crystal  symmetry  system  experiment  functional  remark  result
Ga₂Al₃As₂Sb₃ (010) surface  Cm  8.5 Å thick film  -  PBE  -  surface energy 0.5 J/m2
AlCu  R-3m  -  AlCu (C2/m): volume = 14.03 Å³/atom (diffraction)  MACE-MPA-0 (machine-learned potential)  -  volume 14 Å³/atom
Cu₃TaSe₃S  R3m  -  -  PBEsol  -  formation energy -0.5 eV/atom
HgZnSe₂ (11-20) surface  P3m1  6.3 Å thick film  -  PBE  -  mean distance to the nearest neighbour 2.489 Å; distance between the film's outermost nuclei 4.738 Å; shortest distance between two atoms 2.413 Å
2H-GaAs (11-20) surface  -  6.0 Å thick film  GaAs (zinc-blende, F-43m): surface energy = 0.86 J/m² ((110) face)  MACE-MPA-0 (machine-learned potential)  -  surface energy 0.5 J/m2
Cd₃SSeTe  P3m1  neutral interstitial Cd (Cdᵢ), -1.5% biaxial epitaxial strain on (0001) (ordered-phase indexing), 24-atom simulation cell  -  PBEsol+D3(BJ)  -  calculated gap between filled and empty levels 0.000 eV
Ru₃Ag (110) surface  P4/mmm  3.8 Å thick film  -  PBE  -  density of states within about 0.2 eV of the Fermi level 1.752 states/eV per atom
Sc₂InN₃  P-3m1  neutral Sc-on-In antisite defect (Sc_In), 36-atom host supercell, chemical potentials taken from the elemental phases  -  r2SCAN  doubtful: it includes the strain energy of another functional's geometry  formation energy -4.4 eV
YTe₃  Cmcm  2D form, number of layers: 2  -  PBE+D3(BJ)  doubtful  density of states within about 0.2 eV of the Fermi level 0.241 states/eV per atom
WMo3S2Se6  Cm  neutral Se vacancy (site 5 of 6), 24-atom cell  -  GFN1-xTB (tight binding)  doubtful: it relaxed to a cell whose proportions differ from the given one's by over 8%  calculated widest gap near the Fermi level 0.378 eV; calculated gap between filled and empty levels 0.378 eV
wurtzite GaP  P6₃mc  neutral P vacancy (V_P), 36-atom simulation cell, Ga-rich chemical potentials  -  PBE  doubtful: it includes the strain energy of another functional's geometry  formation energy 2.2 eV
Fe  -  (0001) slab, ca. 10 Å thick, outermost iron exchanged for nickel  -  PBEsol  doubtful  net magnetic moment 0.6 μB/atom
Ru2RhCo2  R3m  -  -  r2SCAN  -  density of states within about 0.2 eV of the Fermi level 1.086 states/eV per atom; spin polarisation near the Fermi level -18.86 %; largest spin moment on one atom 1.979 μB
Si₂GeSn  P3m1  -  -  PET-OMAD-S (machine-learned potential)  -  volume 24 Å³/atom
Sc2Ga2SiO8  C2/m  neutral O vacancy (next to 3 Ga and 1 Sc), 39-atom cell, from the pure elements  -  r2SCAN  doubtful: it includes the strain energy of another functional's geometry  formation energy 5.3 eV
SnSSe  C2/m  2D form, 1 layer thick  SnSSe (alloy, P-3m1): band gap = 1.59 eV (nanostructure, diffuse reflectance)  LDA (VWN)  -  calculated band gap 0.7 eV
α-quartz SiO₂  -  neutral Cu interstitial (Cuᵢ), 27 atoms per supercell  undoped SiO2 (quartz, P3121): band gap = 9.0 eV (approximate)  PBEsol  -  calculated widest gap near the Fermi level 1.609 eV; calculated gap between filled and empty levels 0.100 eV
Cd₂I₂BrCl  -  2D form  -  r²SCAN+D3(BJ)  -  electron affinity 3.7 eV
FePtNi₂  Pmmm  -  -  LDA  without LO-TO splitting  highest zone-center phonon frequency 260 cm-1
SrF2  Pnma  (001) surface, 11.1 Å film  SrF2 (fluorite, Fm-3m): surface energy = 0.42 J/m² (controlled cleavage)  PET-MAD-S 1.6 (machine-learned potential)  -  surface energy 0.6 J/m2
MgZnO2  C2/m  Ag substituting for Zn (site 2 of 2), 1 in 9  -  PBEsol  -  net spin moment of the cell 1 μB; largest spin moment on one atom 0.358 μB
NiIn₂  I4/mcm  Co replacing Ni (Co_Ni), 1 in every 8 substituted  -  TPSS  -  density of states within about 0.4 eV of the Fermi level 0.512 states/eV per atom
PbI₂  Cmce  2D form, 1 layer thick  -  rSCAN  -  mean electron effective mass 0.28 m_e
Na3SbO3  I-43m  P substituting for O, 1 in 12  -  MACE-MPA-0+D3(BJ) (machine-learned potential)  -  substitution energy 5.4 eV